crystal	space group	system	method	remark	result	experiment
MgCdZnS3	No. 156	-	DFT-PBEsol	without LO-TO splitting	top zone-centre optical mode 367 cm^-1	-
fcc Ca	Fm-3m	+2% biaxial strain in the (111) plane, other dimensions held	DFT-r2SCAN	-	ρ(300 K) 5 μΩ·cm	unstrained Ca (fcc, Fm-3m): resistivity 3.6 μΩ cm (295 K)
AlBN2	No. 156	-	GW (G0W0 from PBE)	-	calculated electronic band gap 5.5 eV	-
B2PSb	No. 160	+2% biaxial strain parallel to (0001)	MACE-MPA-0+D3(BJ) (machine-learned potential)	without LO-TO splitting	top zone-centre optical mode 564 cm^-1	-
BN	Fmm2	+1% biaxial strain in the (010) plane, other dimensions held	GW (G0W0 from PBEsol)	-	calculated electronic band gap 4.9 eV	unstrained BN (hexagonal (hBN), P63/mmc): optical gap 5.9 eV (electron energy loss spectroscopy)
MgCdSe2	No. 156	with the lattice vectors of MgZnSe2	DFT-PBEsol	-	harmonic mean of the directional hole effective masses 0.361 m0	-
LuIn3	No. 221	-	AM05	-	DOS within ~0.2 eV of E_F 0.426 states/eV per atom	-
HfMoTi2N4	No. 99	-	SevenNet-0 (machine-learned potential)	-	Hill shear modulus 84.19 GPa; VRH Young's modulus 228.3 GPa; C11 418.4 GPa; C12 296.6 GPa; C13 145.2 GPa; C33 397.1 GPa	-
gamma-MoC	P-6m2	-	LAK	-	V/N 11 Å³ per atom	-
rock-salt ZrN	No. 225	-	rev-vdW-DF2	without LO-TO splitting	top zone-centre optical mode 494 cm^-1	-
TiMo	No. 221	-	EAM (force field)	-	isotropic aggregate V_P 6.327 km/s; transverse elastic wave velocity in the polycrystal 3.425 km/s; elastic Debye temperature θ_D 448.2 K	-
InAlP2	No. 166	-	DFT-r2SCAN	-	DOS within ~0.2 eV of E_F 0.424 states/eV per atom; mean carrier speed at the Fermi energy 5.634 10⁵ m/s; isotropically averaged Drude plasma energy 5.081 eV; unscreened plasma energy in the basal plane 4.754 eV; unscreened plasma frequency along c 5.678 eV; orientationally averaged ρλ figure of merit 13.30 10⁻¹⁶ Ω m²	-
Ta2Si	No. 164	-	PET-OMat-S (machine-learned potential)	-	V/N 18 Å³ per atom	-
NiAgRu2	No. 123	-	DFT-r2SCAN	-	V/N 14 Å³ per atom	-
β-AgI	No. 186	-	PET-OMAD-S+D3(BJ) (machine-learned potential)	-	V/N 32 Å³ per atom	volume 34.03 Å³/atom (diffraction)
wurtzite BeO	-	-0.5% biaxial strain parallel to (0001)	GW (G0W0 from PBEsol)	-	calculated electronic band gap 10.5 eV	unstrained BeO (bromellite, P63mc): band gap 10.2 eV
fcc Ir	No. 225	sheared by +2.25% between the [001] and [110] axes	DFT-PBEsol	-	ρ(300 K) 4 μΩ·cm	unstrained Ir (Fm-3m): resistivity 5.26 μΩ cm (298 K)
Mo2CoNi	No. 47	-	DFT-PBEsol	-	bulk modulus B 273 GPa	-
hexagonal Li3P	-	+2% biaxial strain parallel to (11-20)	DFT-PBE	-	conduction-band effective mass 0.30 m0	-
CoNiSi4	P4/mmm	-	PET-OMAD-S (machine-learned potential)	-	V/N 13 Å³ per atom	-
C	No. 227	+2% biaxial strain parallel to (001)	DFT-PBEsol	-	lowest zone-centre optic mode frequency (negative when imaginary) 1255 cm^-1; direction-averaged optical dielectric constant 5.935; lattice thermal conductivity at 300 K, averaged over x, y and z 1983 W/(m·K); κ_L (⊥ c, 300 K) 1983 W/(m·K); lattice thermal conductivity parallel to c (300 K) 1984 W/(m·K); mean κ_lat of the monoisotopic crystal at T = 300 K 2779 W/(m·K)	unstrained C (diamond, Fd-3m): electronic permittivity 5.85 (square of refractive index), thermal conductivity 2000 W/(m K), thermal conductivity 2000 W/(m K) (293 K)
periclase (MgO)	-	under biaxial strain of -3.6% in the (111) plane, other dimensions fixed	DFT-HSE06	-	calculated E_g^dir 7.112 eV	unstrained MgO (Fm-3m): band gap 7.8 eV (direct)
zinc-blende ZnS	No. 216	-	DFT-PBEsol	-	lattice parameter along the a axis 5.359 Å; calculated density 4.206 g cm⁻³; average nearest-neighbor distance 2.320 Å; smallest first-neighbour distance of sulfur 2.320 Å; d_max from S to its first coordination shell 2.320 Å	a = 5.42 Å (zinc blende, 300 K), density 4.102 g/cm³ (zincblende, 298 K, given as specific gravity)
stannite-type Cu2ZnGeTe4	-	-	PET-OMAD-S (machine-learned potential)	-	C44 30.75 GPa; ν (Hill average) 0.321; isotropic aggregate V_P 3.723 km/s; transverse elastic wave velocity in the polycrystal 1.912 km/s; elastic Debye temperature θ_D 213.1 K	-